[SCAN] BaCaZr2O6 (Fm-3m): mean atomic volume = 14.3 Å³ per atom
[PET-OMat-S+D3(BJ) (machine-learned potential)] β-Ge3N4 (P63/m): mean atomic volume = 12.5 Å³ per atom
[LDA] Ag5Bi (R32): mean atomic volume = 17.9 Å³ per atom
[SevenNet-0 (machine-learned potential)] Mg3FeSi2O8 (Pmc21): mean atomic volume = 10.9 Å³ per atom
[PBEsol] AuCuIn2 (P-3m1): mean atomic volume = 19.9 Å³ per atom
[PBE+D3(BJ)] paraguanajuatite (Bi2Se3): mean atomic volume = 28.1 Å³ per atom; vs expt.: volume = 28.38 Å³/atom (diffraction)
[PET-OMat-S (machine-learned potential)] PbSn (Cm): mean atomic volume = 40.1 Å³ per atom
[PET-MAD-S 1.6 (machine-learned potential)] WMo3 (Immm): mean atomic volume = 15.9 Å³ per atom